HSE06 gives Tb19As7Se18 (P1) (remark: 4f levels left out) a computed smallest direct gap of 1.21 eV and a computed fundamental gap including spin–orbit effects of 0.83 eV.
HSE06 gives calcium scandium silicate (Ca₃Sc₂Si₃O₁₂) (No. 230) a computed smallest direct gap of 6.03 eV, a mass density of 3.51 g cm⁻³ and an E_hull (compound itself excluded from the hull) of -26 meV atom⁻¹.
HSE06 predicts that CaSbAsO₆ (No. 149) has a computed smallest direct gap of 5.40 eV.
HSE06 predicts that tungsten disulfide (WS₂) (No. 190) has a computed smallest direct gap of 1.92 eV. When WS2 (P63/mmc) is measured, the smallest direct gap is 1.97 eV (roughly, as the A exciton's energy, at an unstated temperature, by spectroscopic ellipsometry, on exfoliated multilayer flakes).
HSE06 gives Ba₃Y₂O₅F₂ (No. 139) a computed smallest direct gap of 5.22 eV and a computed fundamental gap including spin–orbit effects of 5.17 eV.
HSE06 gives BaSrCaH₂S₂ (No. 107) a computed smallest direct gap of 3.72 eV.
HSE06 gives SrBON (No. 14) a computed smallest direct gap of 4.76 eV, a computed fundamental gap including spin–orbit effects of 4.75 eV, a mass density of 4.16 g cm⁻³ and an E_hull (compound itself excluded from the hull) of 5 meV atom⁻¹.
HSE06 predicts that PbZrO4 (P2/c) has a computed smallest direct gap of 3.43 eV.
HSE06 gives Li₆MgO₄ (No. 227) a computed smallest direct gap of 5.54 eV.
HSE06 gives Zn₅OF₄ (No. 141) a computed smallest direct gap of 1.61 eV.
HSE06 predicts that Ir₂SbAsS₂ (No. 146) has a computed smallest direct gap of 2.45 eV and a computed fundamental gap including spin–orbit effects of 2.15 eV.
HSE06 gives CaBe₃O₄ (No. 190) a computed smallest direct gap of 5.47 eV.
HSE06 gives yttrium sulfide (Y₂S₃) (No. 167) a computed smallest direct gap of 3.70 eV. Measurements on Y2S3 (monoclinic, P21/m) find a band gap of 2.58 eV.
HSE06 predicts that CoGa₅O₉ (No. 147) has a computed smallest direct gap of 4.39 eV.
HSE06 gives Ga₃RhO₆ (No. 11) a computed smallest direct gap of 3.31 eV.
HSE06 gives Mg₂S₂Cl₃ (No. 2) a computed smallest direct gap of 3.16 eV.
HSE06 predicts that ZnMo₂O₄ (No. 227) has a computed smallest direct gap of 2.48 eV, a mass density of 6.55 g cm⁻³ and an E_hull (compound itself excluded from the hull) of 81 meV atom⁻¹.
HSE06 gives silver molybdate (Ag₂MoO₄) (No. 58) a computed smallest direct gap of 2.43 eV and a computed fundamental gap including spin–orbit effects of 2.37 eV. Experiment gives Ag2MoO4 (Fd-3m) an optical gap of 3.38 eV (the highest of five samples, the lowest being 3.30 eV, at an unstated temperature, by diffuse reflectance, on a powder).
HSE06 gives bismuth diselenide (BiSe₂) (No. 12) a computed smallest direct gap of 1.22 eV.
HSE06 predicts that CuAl5O9 (P-3) has a computed smallest direct gap of 3.02 eV, a mass density of 4.40 g cm⁻³ and an E_hull (compound itself excluded from the hull) of 63 meV atom⁻¹.
HSE06 predicts that CaZnHf2O6 (R-3) has a computed smallest direct gap of 6.09 eV.
HSE06 gives CaBi₂O₆ (No. 162) a computed smallest direct gap of 2.83 eV.
HSE06 predicts that K₂CaSi₄O₁₀ (No. 2) has a computed smallest direct gap of 6.31 eV.
HSE06 predicts that CsBeNbSe₄ (No. 82) has a computed smallest direct gap of 2.35 eV and a computed fundamental gap including spin–orbit effects of 2.34 eV.
HSE06 predicts that PbCu₂SiS₄ (No. 152) has a computed smallest direct gap of 2.64 eV, a computed fundamental gap including spin–orbit effects of 1.50 eV, a mass density of 4.99 g cm⁻³ and an E_hull (compound itself excluded from the hull) of -14 meV atom⁻¹. Experimentally, PbCu2SiS4 (α, trigonal) has a band gap of 1.69 eV and a density of 5.0664 g/cm³ (calculated from X-ray cell).
HSE06 predicts that MgHg2Cd2Te5 (I-4m2) has a computed smallest direct gap of 1.05 eV and a computed fundamental gap including spin–orbit effects of 0.76 eV.
HSE06 gives Ag₂CuReO₄Te (No. 19) a computed smallest direct gap of 2.45 eV and a computed fundamental gap including spin–orbit effects of 2.37 eV.
HSE06 gives chalcopyrite copper iron sulfide a computed smallest direct gap of 1.71 eV. Experimentally, CuFeS2 (I-42d) has a smallest direct gap of 0.76 eV (film, spectroscopic ellipsometry).
HSE06 predicts that ZrAl₈C₇ (No. 166) has a computed smallest direct gap of 1.16 eV, a mass density of 3.50 g cm⁻³ and an E_hull (compound itself excluded from the hull) of 13 meV atom⁻¹.
HSE06+D3 gives HgCd3Ge2S8 (P-4) a computed smallest direct gap of 2.96 eV and a mass density of 4.63 g cm⁻³.
HSE06 predicts that NaMnW₂O₈ (No. 2) has a computed smallest direct gap of 2.95 eV.
HSE06 predicts that AgCuZnSiS₄ (No. 82) has a computed smallest direct gap of 2.87 eV, a computed fundamental gap including spin–orbit effects of 2.86 eV, a mass density of 4.16 g cm⁻³ and an E_hull (compound itself excluded from the hull) of 0 meV atom⁻¹.